crystal  space group  functional  remark  highest zone-center phonon [cm⁻¹]  measured
monoclinic Mn2CrSe3S  Cm  r2SCAN meta-GGA  without LO-TO splitting  307  -
monoclinic lithium hexafluorozirconate  C2/c  r2SCAN meta-GGA  without LO-TO splitting  589  -
hexagonal BaZnSn  P63/mmc  r2SCAN meta-GGA  without LO-TO splitting  171  -
monoclinic Cs3Ag(PO4)2  C2/m  r2SCAN meta-GGA  has imaginary modes; without LO-TO splitting  1161  -
rhombohedral gallium selenate  R-3  r2SCAN meta-GGA  without LO-TO splitting  997  -
monoclinic NaP4N7  C2/c  r2SCAN meta-GGA  without LO-TO splitting  1385  -
NZP-type calcium titanium phosphate  -  r2SCAN meta-GGA  without LO-TO splitting  1221  -
monoclinic AgRhF6  P21/c  PBEsol+U  without LO-TO splitting  632  -
Hg3SeS2  Cmc21  r²SCAN+rVV10  without LO-TO splitting  278  -
orthorhombic gallium dichloride  Pnna  r²SCAN+rVV10  without LO-TO splitting  381  -
Tl2Co(H2P2O7)2·2H2O  P-1  r²SCAN+U  without LO-TO splitting  3405  -
cubic Sc3GaN  Pm-3m  r2SCAN meta-GGA  without LO-TO splitting  530  -
Ca2CoIrO6  P-1  r²SCAN+U  has imaginary modes; without LO-TO splitting  728  -
Sr2YAlS5  Cmc21  r2SCAN meta-GGA  without LO-TO splitting  515  -
MgHgSe2  Pmn21  r²SCAN+rVV10  without LO-TO splitting  290  -
Cd4Be3Si3O12Se  P-43n  r2SCAN meta-GGA  without LO-TO splitting  1022  -
rhombohedral CaBi2Te4  R-3m  r²SCAN+rVV10  without LO-TO splitting  200  -
cubic Ba2PtTiO6  Fm-3m  r2SCAN meta-GGA  without LO-TO splitting  746  -
tetragonal Ba3MnO5  I4/mcm  r²SCAN+U  has imaginary modes; without LO-TO splitting  724  -
hexagonal Ba3LaRuIrO9  P63mc  r2SCAN meta-GGA  has imaginary modes; without LO-TO splitting  775  -
HfNi5  F-43m  r2SCAN meta-GGA  without LO-TO splitting  410  -
monoclinic antimony phosphate  P21/m  r²SCAN+rVV10  without LO-TO splitting  1106  highest zone-centre phonon = 1053 cm⁻¹ (monoclinic layered, powder, 300 K, Raman scattering)
Cs4Cu3F10  C2  r2SCAN meta-GGA  without LO-TO splitting  480  -
CaAl2TeO6  C2/c  r2SCAN meta-GGA  has imaginary modes; without LO-TO splitting  891  -
GaV3O8  Cm  r²SCAN+U  has imaginary modes; without LO-TO splitting  952  -
rhombohedral Bi3InTe6  R3m  r²SCAN+rVV10  without LO-TO splitting  154  -
EuTiO3Cl  C2/m  r2SCAN meta-GGA  without LO-TO splitting  732  -
tetragonal YRh2Si2  I4/mmm  r2SCAN meta-GGA  without LO-TO splitting  443  -
monoclinic CsBiSiS4  P21/c  r²SCAN+rVV10  without LO-TO splitting  568  -
rhombohedral FeIn(BO3)2  R-3  r²SCAN+U  without LO-TO splitting  1236  -
cubic Na6CdCl8  Fm-3m  r2SCAN meta-GGA  without LO-TO splitting  222  -
rhombohedral Bi2MgMnO6  R3  r²SCAN+U  without LO-TO splitting  682  -